DFT results

Formula, Space group, Case, observed, Functional, Remark, Result
wurtzite GaP, -, -, "GaP (P63mc): band gap 2.19 eV (nanostructure, film, 10 K, photoluminescence excitation)", r²SCAN+D3(BJ), -, "calculated direct gap Eg,dir 1.690 eV"
8H-ZnS, -, at 2 GPa, "ZnS (8-layer polytype, P63mc) at ambient pressure: volume 19.71 Å³/atom (diffraction)", DFT-LDA, -, mean atomic volume 19 Å3/atom
TiO₂, P3₁21, uniaxially strained by -0.5% along [112̄0], unstrained TiO2 (phase not stated): density 4.2 g/cm³ (300 K), r2SCAN meta-GGA, -, a 5.709 Å; c lattice constant 6.288 Å; mass density 2.249 g cm⁻³; mean nearest-neighbor separation 1.808 Å; shortest Ti–neighbor distance in the first coordination shell 1.807 Å; distance from Ti to its farthest first-shell neighbor 1.809 Å
Mg₄PbSiO₈, F4̄3m, +2% isotropic strain within the (111) plane, -, GGA-PBEsol, doubtful, orientationally averaged effective hole mass (harmonic average) 2.176 mₑ
ordered Hg₀.₅Zn₀.₅S, P3m1, "(112̄0) biaxial strain, ε∥ = +2%, ε⊥ = 0", -, GGA-PBEsol, -, strain energy per atom 7.985 meV/atom; mean in-plane stress σ∥ (positive = tensile) 2.896 GPa
ordered PbHf₀.₅Ti₀.₅O₃, Amm2, -, -, PBE0, -, "calculated direct gap Eg,dir 4.341 eV"
epsilon-Cu₃Sn, Pmmn, -, volume 14.05 Å³/atom (diffraction), MACE-MPA-0 (machine-learned potential), -, mean atomic volume 14 Å3/atom
ZrSi, Cmcm, -, "ZrSi (FeB type, Pnma): formation enthalpy -37 kcal/mol (298 K)", DFT-LDA, -, heat of formation -0.5 eV atom⁻¹
B2 CoAl, Pm-3m, -, "a = 2.863 Å (B2), density 6.04 g/cm³", GGA-PBEsol, -, a 2.830 Å; mass density 6.295 g cm⁻³; mean nearest-neighbor separation 2.451 Å
ordered Cd₀.₅Zn₀.₅Sn₂O₅, Amm2, -, -, optB88-vdW, doubtful: it includes the strain energy of another functional's geometry, heat of formation -1.7 eV atom⁻¹
stishovite (SiO2), P42/mnm, -, -, SevenNet-l3i5 (machine-learned potential), -, energy relative to the Ama2 phase 198.3 meV/atom
ordered In₀.₅Ga₀.₅S₀.₅Se₀.₅, -, freestanding sheet, -, r²SCAN+D4, doubtful, IP 6.0 eV
Tl₃I₂Br, P6̄m2, -, -, MACE-MPA-0 (machine-learned potential), -, elastic stiffness constant C44 8.28 GPa
ZnMnTe2, Pmmm, +2.25% biaxial strain in the (010) plane, -, GGA-PBE, -, electronic density of states near the Fermi level (within about 0.4 eV) 0.286 states/eV per atom; maximum atom-resolved spin moment 4.043 Bohr magnetons
ordered ZrSn₀.₅Si₀.₅O₄, I4̄m2, +2% isotropic strain within the (001) plane, -, GGA-PBE, -, out-of-plane strain normal to (001) -1.260 %
LiCoSc2, Fm-3m, -, -, r2SCAN meta-GGA, -, bulk modulus K 79 GPa
WVO₄, Cmmm, "AFM, alternating (001) planes", -, vdW-DF2, -, magnetization M 0.0 Bohr magnetons per atom
ordered Sn₀.₇₅Si₀.₂₅C, P4̄3m, P4̄2m ordering, -, GGA-PBE, -, energy relative to the P4̄3m ordering 0.000 meV/atom
Pb₃C₂Ge, Cmc2₁, -, -, PET-OMAD-S (machine-learned potential), -, mean atomic volume 22 Å3/atom
2H-SnS2, P-3m1, -3.6% uniaxial strain along [1-100], unstrained SnS2 (P-3m1): static permittivity 6.2 (along c), PBE+D3(BJ), -, total (electronic + ionic) dielectric constant 15
Li₂MgSn, Fm3̄m, -, -, PBE+SOC, -, calculated band gap 0.0 eV
Sn₂PbSi, Pmm2, uniaxially strained by +0.75% along [010], -, GGA-PBEsol, -, distance from Pb to its farthest first-shell neighbor 2.865 Å; average lateral strain -0.220 %
GeZrO₃, I4/m, at 1.5 GPa, -, r²SCAN+rVV10, doubtful, orientationally averaged effective hole mass (harmonic average) 1.335 mₑ
BiAlPAs, P3m1, -, -, GGA-PBEsol, without LO-TO splitting, highest Γ-point phonon frequency 444 cm^-1